Computed values

| compound | space group | system | theory | remark | result | experimental value |
|---|---|---|---|---|---|---|
| NbRhGe | F-43m | - | r²SCAN with spin–orbit coupling | The undoped crystal's own electrons and holes change the coefficient by 10 μV/K or more up to 10¹⁹ per cm³ at 900 K, and the second set's often at heavier doping and lower temperature too. Those values hang on the gap, and on giving electrons and holes the same relaxation time. HSE06 gives these bands a gap of 1.33 eV | thermopower of the undoped material at 600 K assuming DOS-proportional scattering -685 μV K⁻¹; thermopower of the undoped material at 900 K assuming DOS-proportional scattering -486 μV K⁻¹ | - |
| antifluorite Mg2Sn | Fm-3m | - | r²SCAN with spin–orbit coupling | The undoped crystal's own electrons and holes change the coefficient by 10 μV/K or more up to 10¹⁹ per cm³ at 300 K, up to 10²⁰ at 600 K and up to 10²⁰ at 900 K, and the second set's often at heavier doping and lower temperature too. Those values, of which some even have their sign reversed, hang on the gap, and on giving electrons and holes the same relaxation time. r2SCAN usually makes a gap too narrow. HSE06 gives these bands a gap of 0.03 eV | undoped electrical conductivity over relaxation time at 300 K 0.89 ×10¹⁸ per Ω m s; undoped electrical conductivity over relaxation time at 600 K 3.8 ×10¹⁸ per Ω m s; undoped electrical conductivity over relaxation time at 900 K 8.7 ×10¹⁸ per Ω m s | - |
| BaY2CoO5 | Pnma | - | r²SCAN+U | - | atomic volume 13.8 Å³/atom | volume = 13.78 Å³/atom (diffraction) |
| Y3CuGeSe7 | P6_3 | - | DFT (r2SCAN) | - | r2SCAN band gap at 300 K 1.23 eV | - |
| Ir2ZnAl | P4/mmm | - | PBEsol with spin–orbit coupling | - | electrical resistivity at 300 K 4.4 μΩ·cm | - |
| Pr(SO4)Cl | P2_1/c | - | DFT (r2SCAN) | - | static εr 10.5 | - |
| CaSO3 | P2_1/c | at a temperature of 300 K | DFT (r2SCAN) | - | cutoff frequency for 50% of the phonon heat transport in 100 nm grains 85 cm⁻¹; cutoff frequency for 90% of the phonon heat transport in 100 nm grains 194 cm⁻¹ | - |
| LaRh2Ga2 | P4/nmm | - | DFT (r2SCAN) | - | phonon energy at which the cumulative resistivity at 77 K reaches 50% of its total 5.0 meV | - |